LDA run on SnO in Pca2₁ finished: V/N = 17.5 Å³ per atom [experiment: SnO (P4/nmm): volume 17.46 Å³/atom (diffraction)]
HSE06 run on TbMnSb₂ in P4/nmm finished: net magnetization = 1.63 Bohr magnetons per atom
CAM-B3LYP run on CdSnZn₂Te₄ in I4̄ finished: theoretical bandgap energy = 3.11 eV
r2SCAN run on CoPtIr₂Ge₂Si₆ in Pm finished: a = 7.023 Å, lattice parameter b = 3.942 Å, cell parameter along the c axis = 7.054 Å, crystal density = 8.659 g/cm3, average nearest-neighbor distance = 2.379 Å, β angle of the conventional unit cell = 110.7 degrees
HSE06 run on Sr2Ca2Sb2Te in I4/mmm finished: V/N = 38.9 Å³ per atom
PBEsol run on SnPb12Si in R3m finished: electronic density of states near the Fermi level (within about 0.4 eV) = 0.299 states/eV per atom
SevenNet-0 (machine-learned potential) run on YCo in Cmcm finished: V/N = 20.2 Å³ per atom
r2SCAN run on ordered SrZr₀.₅Ti₀.₅O₃ in C2/m finished: bulk modulus = 173 GPa